[r²SCAN] YPtAs (P63/mmc): cell volume per atom = 20 A^3/atom
[r²SCAN] CuMg4O5(510) (Pnnm): E_surf = 1.0 J m-2
[r²SCAN] Co8Se3S13 (P1): maximum magnetic moment on an individual atom = 1.16 μ_B, magnetization = 0.27 T, magnitude of the spin polarisation of the Fermi-level density of states = 100 %, energy of the lowest non-ferromagnetic order relative to the ferromagnetic state = 21 meV per magnetic atom
[r²SCAN+rVV10] Cs2HfTe3 (P21/c): net magnetization = 0.0 μ_B/atom
[HSEsol] Sr2ScGaO5 (Ima2): E_form = -3.0 eV per atom
[r²SCAN] WZn2Ga (P4/mmm): E_form = 0.2 eV per atom
[HSE06] Mg23OsMo8O48 (P1): E_form = -2.4 eV per atom
[r²SCAN+rVV10] LaGaTe2 (P21/m): cell volume per atom = 29 A^3/atom
[r²SCAN] YB3C3 (Pm-3n): cell volume per atom = 8 A^3/atom
[HSE06] Ta2O5 (ditantalum pentoxide) (Fm-3m): calculated Eg (direct) = 4.76 eV, calculated Eg^SOC = 4.70 eV, density = 6.54 g/cm^3, formation energy ΔEcp relative to the most competing phases = 12 meV per atom; vs observed: Ta2O5 (Amm2): band gap 4.0 eV (powder, diffuse reflectance); Ta2O5 (phase not stated): band gap 4.0 eV, density 8.2 g/cm³ (printed as specific gravity)
[r²SCAN] Sc2ZrS4 (I4/mmm): cell volume per atom = 20 A^3/atom
[r²SCAN] Sr2BN2F (Pnma): E_form = -2.0 eV per atom
[r²SCAN+rVV10] VO(AsO4) (vanadyl arsenate) (Pnma): net magnetization = 0.0 μ_B/atom
[G0W0 from r²SCAN] tetragonal SrTiO3 (I4/mcm), start: r²SCAN: minimum over k of Ec(k) − Ev(k) in r2SCAN-based G0W0 = 3.64 eV, G₀W₀/r²SCAN gap difference Eg(direct) − Eg(fundamental) = 0.00 eV; vs observed: band gap 3.26 eV (perovskite, single crystal, 3 K, optical absorption)
[r²SCANh] Mo2O3 (dimolybdenum trioxide) (R-3c): maximum magnetic moment on an individual atom = 0.95 μ_B, magnetization = 0.00 T
[r²SCAN] BeB2O4 (Cc): net magnetization = 0.0 μ_B/atom
[r²SCAN] Cd30SnSe21S11 (Cm): density = 5.24 g/cm^3, formation energy ΔEcp relative to the most competing phases = 23 meV per atom, cohesive energy = 2.66 eV per atom
[the study of adsorption in HSE06+D4 (starting from r²SCAN's structures)] B1 yttrium(III) phosphide(100), slab: large: ΔE_H* (HSE06+D4) = 0.43 eV
[the study of doping limits (r²SCAN, against HSE06's band edges)] CaMgSe2 (R-3m): p-type Fermi-level pinning energy above the valence-band maximum = -0.26 eV, EC − EF at the n-type doping limit = 0.43 eV, max(n-type doping limit below CBM, p-type doping limit above VBM) = 0.43 eV
[r²SCAN] Ca2Pd6B (Fm-3m): cell volume per atom = 16 A^3/atom
[HSE06] Mg2Cr3N5 (P63/mmc): calculated energy gap = 0.0 eV
[r²SCAN] Re6C2N (P-62m): density = 18.58 g/cm^3, formation energy ΔEcp relative to the most competing phases = 2 meV per atom, cohesive energy = 7.23 eV per atom, density of states at the Fermi level = 0.24 per eV per atom
[HSE06] Ba5Nb2O10 (Cmc21): calculated energy gap = 4.2 eV
[r²SCAN] Ca2Ru3O8 (R3m): cell volume per atom = 13 A^3/atom